Computed values

## tetragonal Ca$_3$Pr$_3$Th$_2$Zn$_4$ (space group P4/mmm, No. 123)
r2SCAN results
volume: 30 Å³/atom

## orthorhombic Au$_6$Sn$_7$Si$_3$P$_{12}$ (space group Cmm2, No. 35)
r²SCAN+rVV10 results
shear modulus: 37 GPa
Young's modulus: 96 GPa

## tetragonal YAuZnGa$_5$ (space group P4mm, No. 99), element: Y
a learned potential, harmonic, on a structure that the potential relaxed and DFT didn't results
lowest optical phonon at Γ (negative if imaginary) by a learned potential: 38 cm⁻¹
highest phonon at Γ without the LO shift by a learned potential: 269 cm⁻¹
lowest phonon among the waves that double the cell (negative if imaginary) by a learned potential: -16 cm⁻¹
most imaginary phonon (negative, or 0 if there is none) by a learned potential: -16 cm⁻¹
top of the phonon spectrum by a learned potential: 276 cm⁻¹

## tetragonal NaZnP (space group P4/nmm, No. 129)
r2SCAN results
formation energy: -0.5 eV/atom

## monoclinic Sc$_3$S$_4$ (space group C2/m, No. 12)
r2SCAN results
volume: 20 Å³/atom

## tetragonal InSnSbO$_6$ (space group P4$_2$nm, No. 102)
DD-r²SCANH with spin-orbit coupling results
excess of the least direct gap over the band gap by DD-r2SCANH: 0.00 eV

## orthorhombic LaRu$_2$IrB$_2$ (space group Cmmm, No. 65)
r2SCAN results
density: 11.28 g/cm³
energy above competing phases: 41 meV/atom
cohesive energy: 6.57 eV/atom
states at Fermi level: 0.52 per eV per atom

## triclinic Na$_2$SbAsSeS$_3$ (space group P1, No. 1)
DD-r²SCANH with spin-orbit coupling results
excess of the least direct gap over the band gap by DD-r2SCANH: 0.00 eV

## rhombohedral MgGe$_3$Se$_6$ (space group R3, No. 146)
r²SCAN+rVV10 results
shear modulus: 20 GPa
Young's modulus: 49 GPa

## hexagonal Sc$_2$BeBSe (space group P$\bar{6}$m2, No. 187), spin-orbit: if heavy
phonons alone in r²SCAN, at 300 K results
phonon-limited resistivity at 300 K in r2SCAN, with any correction for spin-orbit coupling: 35.26 μΩ cm
mean free path of electrons at 300 K in r2SCAN, with any correction for spin-orbit coupling: 4.8 nm

## tetragonal LiBaGaP$_2$ (space group I$\bar{4}$m2, No. 119)
r2SCAN results
volume: 21 Å³/atom

## trigonal SrZn$_2$Sb$_2$ (space group P$\bar{3}$m1, No. 164)
r2SCAN results
shear modulus: 19 GPa
Young's modulus: 50 GPa

## rhombohedral GaSbTe (space group R$\bar{3}$m, No. 166)
r²SCAN+rVV10 results
formation energy: -0.2 eV/atom

## Li2CrO3 (space group C2/m)
r²SCAN+U, quasi-harmonic to first order results
mean linear thermal expansion at 300 K by r2SCAN+U: 20.1 10⁻⁶/K
mean Grüneisen parameter at 300 K by r2SCAN+U: 1.95
thermal pressure coefficient at 300 K by r2SCAN+U: 7.13 MPa/K

## BaCdPF (space group P4/nmm)
r2SCAN results
shear modulus: 29 GPa
Young's modulus: 74 GPa

## hexagonal Ti$_3$Se$_4$(11$\bar{2}$0) (space group P6$_3$/m, No. 176)
r²SCAN+D4 results
work function: 4.6 eV

## MgNiO3 (space group R-3), (0001) surface, no spin
r²SCAN+rVV10 results
surface energy: 1.2 J/m2

## NaAg3Ti2Se6 (space group Cm)
r²SCAN+rVV10 results
theoretical band gap: 0.6 eV

## tetragonal GeS2 (space group I-42d)
r²SCAN+rVV10 results
volume: 23 Å³/atom
lab value: volume = 22.88 Å³/atom (diffraction)

## hexagonal WSi$_2$N$_4$ (space group P6$_3$/mmc, No. 194)
r2SCAN results
bulk modulus: 112 GPa

## rhombohedral PbGeTe$_2$(10$\bar{1}$7) (space group R3m, No. 160)
r2SCAN results
surface energy: 0.2 J/m2

## tetragonal dibismuth tetroxide (space group P4$_2$/mnm, No. 136)
r2SCAN results
volume: 15 Å³/atom
lab value: BiO2 (P21/m): volume = 23.80 Å³/atom (298 K, diffraction)

## Zn3CoTe4 (space group P-43m)
r²SCAN+rVV10 results
density: 5.75 g/cm³
energy above competing phases: 55 meV/atom
cohesive energy: 2.89 eV/atom

## orthorhombic MgBe$_2$O$_3$ (space group Imm2, No. 44), temperature: 300
r2SCAN results
lattice thermal conductivity along c at 300 K by the Boltzmann equation in r2SCAN: 39.06 W/(m K)

## rhombohedral CaTi$_3$N$_4$ (space group R$\bar{3}$m, No. 166)
r2SCAN results
lowest plasma frequency of any direction: 3.28 eV
highest plasma frequency of any direction: 4.00 eV
plasma frequency along a: 4.00 eV
plasma frequency along b: 4.00 eV
plasma frequency along c: 3.28 eV
root-mean-square Fermi velocity: 4.79 10⁵ m/s

## hexagonal Ca$_6$Ta$_7$N$_{14}$ (space group P6$_3$/m, No. 176)
r2SCAN results
volume: 12 Å³/atom

## orthorhombic BIBO (space group Pca2$_1$, No. 29), treated as non-magnetic
r2SCAN results
formation energy: -2.3 eV/atom

## tetragonal zinc germanium diphosphide (space group I$\bar{4}$2d, No. 122), temperature: 300
Boltzmann equation in PET-MAD, on a structure that the potential relaxed and DFT didn't results
share of the lattice thermal conductivity that is tunnelling between modes at 300 K by the Boltzmann equation in a learned potential: 1.00 %
share of the heat-carrying phonons' scattering that is by four-phonon collisions at 300 K by the Boltzmann equation in a learned potential: 10.0 %
free path beyond which half of the heat is carried at 300 K by the Boltzmann equation in a learned potential: 410.7 nm
lattice thermal conductivity along a at 300 K by the Boltzmann equation in a learned potential: 39.96 W/(m K)
lattice thermal conductivity along b at 300 K by the Boltzmann equation in a learned potential: 39.96 W/(m K)
lattice thermal conductivity along c at 300 K by the Boltzmann equation in a learned potential: 39.29 W/(m K)
lab value: thermal conductivity = 35 W/(m K) (in the basal plane, 300 K), thermal conductivity = 36 W/(m K) (chalcopyrite, single crystal, along c)

## MnB4 (space group P21/c)
LDA results
volume: 7 Å³/atom
lab value: MnB4 (C2/m): volume = 7.33 Å³/atom (diffraction)

## tetragonal niobium(IV) fluoride (space group I4/mmm, No. 139), temperature: 300
r²SCAN+rVV10 results
remark: without scattering by spins
lattice thermal conductivity in its best direction at 300 K by the Boltzmann equation in r2SCAN: 5.67 W/(m K)
mean lattice thermal conductivity with one isotope of each element at 300 K by the Boltzmann equation in r2SCAN: 4.38 W/(m K)
lattice thermal conductivity along a at 300 K by the Boltzmann equation in r2SCAN: 5.67 W/(m K)
lattice thermal conductivity along b at 300 K by the Boltzmann equation in r2SCAN: 5.67 W/(m K)
lattice thermal conductivity along c at 300 K by the Boltzmann equation in r2SCAN: 1.79 W/(m K)

## orthorhombic AlSiP$_3$ (space group Pnma, No. 62)
r²SCAN+rVV10 results
formation energy: -0.3 eV/atom

## rhombohedral LiIn$_2$GeSb (space group R3m, No. 160)
r²SCAN+rVV10 results
shear modulus: 28 GPa
Young's modulus: 71 GPa